First-principles data

crystal & symmetry & system & method & remark & calculated smallest direct gap [eV] & experiment \\
\hline
SnSi$_3$Ge$_4$ & I$\bar{4}$2m, #121 & shear strain of +1.2% between the [001] and [110] directions & HSE06@PBE & - & 1.014 & - \\
K$_3$LaBr$_6$ & Fm$\bar{3}$m, #225 & - & HSE06@PBE & - & 4.854 & - \\
HfWO$_5$ & Pmn2$_1$, #31 & -0.5% (010) biaxial strain & DFT (LDA) & - & 0.738 & - \\
In$_6$AlP$_7$ & R3m, #160 & cell parameters taken from Ga$_6$AlP$_7$ & revPBE+D3(BJ) & - & 1.799 & - \\
CaCdC2O6 & R-3 & +1.5% biaxial strain in the (10-10) plane & DFT-PBEsol & - & 4.244 & - \\
monoclinic Ag$_2$CO$_3$ & - & - & HSEsol & - & 2.588 & - \\
rock-salt KCl & - & - & PW91 & - & 5.078 & band gap 8.5 eV (NaCl structure, approximate value) \\
MgCl$_2$ & P4$_2$/mnm, #136 & +1% (001) biaxial strain & PBEsol+D3 & - & 4.628 & unstrained MgCl2 (R-3m): band gap 9.2 eV \\
InAlO3 & R3c & - & DFT-PBE & - & 2.072 & - \\
HfSnO$_4$ & I4$_1$md, #109 & - & DFT-PBE & - & 2.083 & - \\
InS & - & two-dimensional crystal & DFT-PBE & - & 1.759 & - \\
K$_2$AgGaCl$_6$ & Fm$\bar{3}$m, #225 & -1.5% (111) biaxial strain & DFT (LDA) & - & 0.379 & - \\
PbZrBr$_6$ & - & two-dimensional crystal, strained -1.5% along both in-plane axes & HSE06@PBE & - & 4.018 & - \\
Al$_6$PN$_5$ & P31m, #157 & - & DFT-r2SCAN & - & 3.856 & - \\
shcherbinaite (V$_2$O$_5$) & - & - & PBE0 & - & 4.401 & smallest direct gap 2.3 eV (powder, diffuse reflectance) \\
Ge3Si5 & Pmm2 & +1% biaxial strain in the (001) plane & GFN1-xTB (tight binding) & - & 0.313 & - \\
Ge2STe & Cm & at 4 GPa & WC & - & 0.333 & - \\
zinc-blende ZnS & - & - & GW (G₀W₀@LDA) & - & 3.386 & band gap 3.6 eV (β, 0 K) \\
IrSb3 & Im-3 & -2.4% uniaxial strain along [111] & DFT-HSE06 & - & 0.698 & - \\
Hf3Zr2Se10 & P-3m1 & +1% biaxial strain in the (0001) plane, other dimensions held & DFT (LDA) & doubtful: the gap is so narrow that the bands may be crossed or inverted & 0.854 & - \\
rutile (TiO$_2$) & - & +1.5% (001) biaxial strain & GW (G₀W₀@PBE) & - & 3.279 & unstrained TiO2 (rutile, P42/mnm): smallest direct gap 3.2 eV \\
WMo$_3$S$_3$Se$_5$ & P3m1, #156 & +0.8% (0001) biaxial strain & rev-vdW-DF2 & - & 1.386 & - \\
GeSi$_3$ & P3m1, #156 & external pressure of 1.5 GPa & WC & doubtful: the gap is so narrow that the bands may be crossed or inverted & 0.607 & - \\
Sc4In3N7 & R-3m & R-3m order with 43% unlike pairs & DFT-PBE & - & 1.914 & - \\
LiAlH$_4$ & P$\bar{4}$3m, #215 & +1.5% biaxial strain in (110), no Poisson relaxation & GW (G₀W₀@PBE) & - & 7.708 & - \\
HfGeO$_4$ & R$\bar{3}$m, #166 & cell parameters taken from HfZrO$_4$ & DFT-PBE & - & 1.528 & - \\
In$_2$GeSiO$_7$ & Cm, #8 & -2% (001) biaxial strain & PBE+rVV10L & - & 2.797 & - \\
ZrTiO$_4$ & P$\bar{4}$m2, #115 & external pressure of 3 GPa & GW (G₀W₀@PBE) & - & 3.962 & ZrTiO4 (alloy, Pbcn) at ambient pressure: band gap 3.65 eV (diffuse reflectance at room temperature) \\
PbSnP$_2$ & R3m, #160 & +4.5% biaxial strain in (0001), no Poisson relaxation & PBE+D3(BJ) & doubtful: the gap is so narrow that the bands may be crossed or inverted & 0.224 & - \\
BiAlO$_3$ & R3m, #160 & external pressure of 5 GPa & DFT-PBEsol & - & 2.730 & - \\
Sr3MgHF7 & Amm2 & - & HSE06@PBE & - & 5.856 & - \\
AgInTe2 & I-42d & - & DFT (LDA) & doubtful: the gap is so narrow that the bands may be crossed or inverted & 0.031 & smallest direct gap 1.12 eV (300 K, absorption) \\